Calculated properties

Formula	Space group	System	Theory	Remark	Top optical phonon [cm-1]	measured
cubic AgSrLaTeO6	F-43m	-	PBE	without LO-TO splitting	641	-
RuCo2Ni3Si3	Amm2	-	SevenNet-l3i5 (machine-learned potential)	doubtful: it relaxed to a cell whose proportions differ from the given one's by over 8%; without LO-TO splitting	457	-
trigonal SnGeSi4	P3m1	-	LDA	without LO-TO splitting	478	-
orthorhombic NbTiS4	Pmn21	-	MACE-MPA-0 (machine-learned potential)	doubtful: it relaxed to a cell whose proportions differ from the given one's by over 8%; without LO-TO splitting	362	-
cubic LiPdGa2	Fm-3m	-	r2SCAN	without LO-TO splitting	354	-
tetragonal BaHf2W2S6	P4/mmm	-	PET-OMAD-S (machine-learned potential)	without LO-TO splitting	395	-
tetragonal Mg2ZrTiO6	P4/mmm	-	MACE-MPA-0 (machine-learned potential)	without LO-TO splitting	860	-
orthorhombic Ni3Co3Sn2	Pmm2	-	PET-OMat-S (machine-learned potential)	without LO-TO splitting	253	-
monoclinic AuAlO3	C2/c	-	SevenNet-0 (machine-learned potential)	without LO-TO splitting	654	-
hexagonal silver aluminate (AgAlO2)	P63/mmc	-	PBEsol	without LO-TO splitting	782	AgAlO2 (3-layer polytype, R-3m): highest zone-centre phonon = 711 cm⁻¹ (powder, Raman)
Sr2MgMoO6	I4/m	-2.4% uniaxial strain along [100]	PBEsol	without LO-TO splitting	815	-
trigonal Hf2ZrSe6	P-31m	at 1.5 gigapascals	PBE+D3(BJ)	without LO-TO splitting	238	-
hexagonal YAlN2	P-6m2	-	MACE-MPA-0 (machine-learned potential)	without LO-TO splitting	652	-
Nowotny–Juza LiCdP	-	-	PBEsol	without LO-TO splitting	293	-
W2SSe3	P3m1	+1.5% biaxial strain in the (0001) plane	PBE+D3(BJ)	without LO-TO splitting	406	-
rhombohedral PbCdSeTe	R3m	+1.6% [0001] uniaxial strain	LDA	without LO-TO splitting	133	-